{"compound": "(010)-oriented PdPtSi2 surface", "space_group": "Pmc21", "system": "6.0 Å thick film", "method": "DFT (r2SCAN)", "surface energy [J/m2]": 2.03}
{"compound": "(11-20)-oriented Mg4SiGe surface", "space_group": "R-3m", "system": "11.2 Å thick film", "method": "hybrid DFT (HSE06)", "electron affinity [eV]": 3.56}
{"compound": "PdAuSn8", "space_group": "C222", "system": "(100) surface, 13.2 Å film", "method": "DFT-PBE", "work function [eV]": 4.16}
{"compound": "InSb3Se4S2", "system": "sheet", "method": "DFT-PBEsol", "mean distance to the nearest neighbour [Å]": 2.706, "height between the outermost atoms [Å]": 6.520, "lattice constant a [Å]": 3.929, "lattice constant b [Å]": 6.878, "mean distance from S to its 6 nearest neighbours [Å]": 2.860}
{"compound": "VTiHf2O8", "space_group": "Cm", "system": "O-site N (next to 1 Hf, 1 Ti and 1 V), x_N = 4.17%", "method": "DFT-PBEsol", "net spin moment of the cell [μB]": 2, "largest spin moment on one atom [μB]": 0.896}
{"compound": "(100)-oriented TiSi surface", "space_group": "Cmmm", "system": "9.0 Å thick film", "method": "DFT-PBE", "remark": "doubtful: it includes the strain energy of another functional's geometry", "surface energy [J/m2]": 1.48}
{"compound": "(11-20)-oriented SnPbSe2 surface", "space_group": "R-3m", "system": "6.4 Å thick film", "method": "MACE-MPA-0 (machine-learned potential)", "surface energy [J/m2]": 0.40}
{"compound": "(0001)-oriented BiRb3 surface", "space_group": "P63/mmc", "system": "5.8 Å thick film", "method": "DFT (LDA)", "density of states within about 0.2 eV of the Fermi level [states/eV per atom]": 0.300}
{"compound": "(100)-oriented Co4Ru3 surface", "space_group": "C2/m", "system": "12.4 Å thick film", "method": "DFT-PBE", "work function [eV]": 4.83}
{"compound": "(10-11)-oriented Te-I surface", "system": "8.4 Å thick film", "method": "DFT-PBEsol", "work function [eV]": 4.67, "lab value": "Te (P3121): work function = 4.7 eV (polycrystal, preferred literature value)"}
{"compound": "ZrHf3S7Se", "space_group": "P1", "system": "Hf-site vanadium (site 2 of 3), 1-in-6 replacement", "method": "PBE+D3(BJ)", "computed gap between filled and empty levels [eV]": 0.000}
{"compound": "fluorite-type Al2Cu", "space_group": "Fm-3m", "system": "(111) surface, 9.9 Å film", "method": "DFT (r2SCAN)", "work function [eV]": 4.23}
{"compound": "HfS3", "space_group": "P21/m", "method": "DFT (LDA)", "computed smallest direct gap [eV]": 0.981, "lab value": "HfS3 (monoclinic ZrSe3-type, P21/m): smallest direct gap = 2.3 eV (nanostructure, UV-vis-NIR absorption)"}
{"compound": "(0001)-oriented TaGe2 surface", "space_group": "P6222", "system": "6.7 Å thick film", "method": "DFT-PBE", "remark": "doubtful: it includes the strain energy of another functional's geometry", "surface energy [J/m2]": 1.72}
{"compound": "BiAsSeTe2", "space_group": "R3m", "system": "free-standing 2D crystal, 2-layer stack", "method": "DFT-PBE", "remark": "doubtful", "ionization energy [eV]": 4.82}
{"compound": "RhPtO4", "space_group": "Cmmm", "method": "PET-OMat-S (machine-learned potential)", "volume [Å³/atom]": 11.0}
{"compound": "GeSiCSn", "space_group": "R3m", "system": "Ge-site Ga (3-fold site), 1-in-8 replacement", "method": "DFT-PBE", "substitution energy [eV]": 0.27}
{"compound": "(110)-oriented GaRhLi2 surface", "space_group": "F-43m", "system": "6.3 Å thick film", "method": "DFT-PBE", "work function [eV]": 3.69}
{"compound": "Ni4PtFe5", "space_group": "P4/mmm", "method": "PET-OMat-S (machine-learned potential)", "bulk modulus [GPa]": 118}
{"compound": "TaSiAs", "space_group": "P4/nmm", "system": "Ta-site Zr, x_Zr = 12.5%", "method": "LAK", "density of states within about 0.4 eV of the Fermi level [states/eV per atom]": 0.230}
{"compound": "(11-20)-oriented In2BAs3 surface", "space_group": "P3m1", "system": "8.0 Å thick film", "method": "PBEsol+D3", "remark": "doubtful: it includes the strain energy of another functional's geometry", "surface energy [J/m2]": 0.42}
{"compound": "(110)-oriented tetragonal SiS2 surface", "space_group": "I-42d", "system": "11.4 Å thick film", "method": "hybrid DFT (HSE06)", "ionization energy [eV]": 7.51}
{"compound": "Pt", "space_group": "Fm-3m", "system": "neutral N in an interstitial position, relative to the pure elements, supercell of 27 atoms", "method": "DFT-PBE", "defect formation energy [eV]": 2.46}
{"compound": "(100)-oriented ZrOSe surface", "space_group": "P4/nmm", "system": "7.3 Å thick film", "method": "DFT-PBE", "computed band gap [eV]": 1.19}